Calculated properties

GGA-PBEsol predicts that proustite (silver thioarsenite) has a computed lowest direct bandgap of 1.494 eV. As measured, it has a smallest direct gap of 2.17 eV (optical absorption).